Formula & Symmetry & Case & Theory & Remark & Result & measured \\
\hline
RbNa2AuO2 & Pnnm, no. 58 & (010) slab, 10.1 Å film & DFT-r2SCAN & - & surface energy 0.5 J m⁻² & - \\
H2HgNCl & Pmma, no. 51 & neutral native N interstitial, 40-atom cell & PBEsol+D3(BJ) & - & net magnetic moment of the simulation cell (spin only) 1 μB; largest atomic spin magnetic moment 0.421 μB & - \\
ScIn7N8 & C2/m & - & DFT-PBEsol & - & calculated widest gap in the density of states around EF 0.359 eV; calculated E_LUMO − E_HOMO 0.359 eV & - \\
MoGeSi & Fmm2, no. 42 & - & DFT-r2SCAN & - & average DOS within approximately ±0.4 eV of the Fermi level 0.135 states/eV per atom & - \\
δ′-dititanium nitride & I41/amd, no. 141 & - & BLYP & - & average DOS within approximately ±0.4 eV of the Fermi level 0.511 states/eV per atom & - \\
Ge2SnF8 & C2/m, no. 12 & isolated sheet, 3 layers & r2SCAN+rVV10+SOC & - & CBM effective mass 1.10 m0 & - \\
FeBiO4 & I41md & neutral Bi vacancy, 36-atom cell & r2SCAN+rVV10 & doubtful: the cells may be in different spin or electronic states, so their differences needn't come from the stated change & average DOS within approximately ±0.4 eV of the Fermi level 0.149 states/eV per atom; spin polarization around the Fermi energy 2.83 %; net magnetic moment of the simulation cell (spin only) 20.05 μB; largest atomic spin magnetic moment 3.145 μB & - \\
ordered Ge0.25Si0.75 & I-42d, no. 122 & (110) slab, 3.9 Å film, hydrogen-capped & HSEsol+SOC & - & calculated Eg 2.8 eV & - \\
ScNb2Rh9 & P4/mmm, no. 123 & neutral Nb on the Rh site (site 4 of 4), 48-atom cell & DFT-PBEsol & - & average DOS within approximately ±0.4 eV of the Fermi level 0.752 states/eV per atom & - \\
NaLi2Sb & Fm-3m, no. 225 & neutral Li on the Sb site, 32-atom cell & DFT-HSE06 & doubtful & net magnetic moment of the simulation cell (spin only) 0.250 μB; largest atomic spin magnetic moment 0.008 μB & - \\
LiTiNO & Pmmn, no. 59 & neutral Li on the Ti site, 32-atom cell & MGGAC & doubtful: the moment doesn't fit the electron count, so bands are partly filled on this k-mesh & net magnetic moment of the simulation cell (spin only) 1.919 μB; largest atomic spin magnetic moment 0.389 μB & - \\
eulytite (bismuth orthosilicate) & - & substitutional Co impurity at the Bi site, 1 in 8 & DFT-HSE06 & doubtful & calculated widest gap in the density of states around EF 2.493 eV & undoped Bi4Si3O12 (I-43d): optical gap 4.35 eV (single crystal, transmission cut-off wavelength) \\
Na2SnBr4 & Cmmm, no. 65 & substitutional Pb impurity at the Sn site, 1 in 4 & AM05 & - & energy of substitution -0.4 eV & - \\
platinum digermanide (PtGe2) & Pnnm, no. 58 & (110) slab, 12.7 Å film & DFT-PBEsol & - & E_vac − EF 4.3 eV & - \\
PdSiS2Se & C2/m & As substituting for Se, 1 in 6 & rVV10 & doubtful & calculated widest gap in the density of states around EF 0.302 eV & - \\
ordered In0.2Ga0.8P0.8Sb0.2 & Imm2, no. 44 & - & DFT-r2SCAN & - & mh* (harmonic average over directions) 0.315 m0 & - \\